Formula	Symmetry	Case	Theory	Remark	Result	observed
Al5CoRu5Ti	I-4m2	-	rev-vdW-DF2	-	theoretical bandgap 0.00 eV	-
HgAg2GeS2Se2	Fmm2	-	HSE06	-	theoretical bandgap 0.86 eV	-
Fe2CuInS4	I-42m	under biaxial strain of +1.5% in the (001) plane	PBEsol	-	density of states N(E) averaged over approximately E_F ± 0.2 eV 0.835 states/eV per atom; largest atomic spin magnetic moment 2.711 Bohr magnetons; energy relative to the unstrained structure 1.496 meV per atom; average in-plane stress (tensile positive) 1.009 GPa	-
KLiNb2O6	Amm2	-	LDA	-	effective mass of electrons 0.56 m₀	-
ordered HfPtS1.5Se2.5	P3m1	uniaxially strained by -1% along [1-100]	HSE06+D3	-	cell parameter a 3.633 Å; lattice parameter c 23.44 Å; volumetric mass density 7.625 g/cm3; mean NN distance 2.508 Å; minimum first-shell coordination distance d_min of S 2.404 Å; distance from sulfur to the furthest atom in its first coordination sphere 2.528 Å	-
Be2Cd5S6Se	R3m	-	PBEsol	-	theoretical smallest valence-to-conduction band gap at the same k-point 1.302 eV	-
Ni6PdMn2	C2/m	-	PBEsol	-	ΔE_f -0.02 eV/atom	-
Ta6V2HfC6	Immm	under biaxial strain of -1.2% in the (010) plane	PBEsol	doubtful: the average over energy may be far from the value at the Fermi level itself, and can even change the other way	density of states N(E) averaged over approximately E_F ± 0.4 eV 0.467 states/eV per atom	-
InGa3Tl4Se8	P3m1	-	rev-vdW-DF2	-	volume per atom 28.6 A^3/atom	-
In4IrSc5	P4/mmm	under biaxial strain of +1% in the (001) plane, other dimensions fixed	SCAN+rVV10	-	reflectivity R(λ = 589 nm) 52.14 %; refractive index n (λ = 589 nm) 3.351; extinction coefficient at 589 nm 3.013; refractive index n (λ = 193 nm) 0.821; extinction coefficient at 193 nm 2.256	-
CuAu2Sb4	R-3m	-	PET-OMat-S (machine-learned potential)	-	volume per atom 24.2 A^3/atom	-
ordered La2Ru2Al0.5Ga0.5	C2	under biaxial strain of +2.4% in the (100) plane	r²SCAN	-	volume per atom 22.7 A^3/atom	-
Li2Si3O7	Pbcm	-	r²SCAN	doubtful	direction-averaged hole mass m_h (harmonic mean) 4.692 m₀	-
Pb7S3SeTe3	R3m	-	r²SCAN	-	cell parameter a 4.415 Å; lattice parameter c 75.56 Å; volumetric mass density 7.846 g/cm3; mean NN distance 3.099 Å	-
CaBi2ZrO6	R3	-	PBEsol	-	median energy of optical excitations 5.952 eV	-
C6H8N2O4S	P21/m	-	HSE06+D3	-	cell parameter a 6.332 Å; lattice parameter c 10.57 Å; volumetric mass density 1.563 g/cm3; mean NN distance 1.145 Å; lattice angle β of the conventional cell 91.22 degrees	-
Co2GdGe2	I4/mmm	-	PBEsol	not the ground state; without LO-TO splitting	highest phonon wavenumber at q = 0 (without LO–TO splitting) 306 cm⁻¹	-
CsSrBiBr6	P-31c	on the lattice of CsCaBiBr6	DD-RSH-CAM	-	theoretical smallest valence-to-conduction band gap at the same k-point 6.035 eV	-
RuZrTi2N4	P-6m2	-	r²SCAN+SOC	-	volume per atom 10.5 A^3/atom	-
CaIrO3-type MgGeO3	-	under biaxial strain of -0.5% in the (001) plane	PBEsol	-	volume per atom 9.1 A^3/atom	unstrained MgGeO3 (C2/c): volume 10.88 Å³/atom (293 K, diffraction)
In2LaO4	Cmcm	-	PBEsol	-	ΔE_f -2.02 eV/atom	-
vacancy-ordered double perovskite Cs2TeI6	-	-	HSE06	-	volume per atom 47.8 A^3/atom	-
PtLaSbO6	P312	-	PBEsol	-	ΔE_f -1.89 eV/atom	-
Ba3O	Cmme	-	PBEsol	-	volume per atom 50.8 A^3/atom	-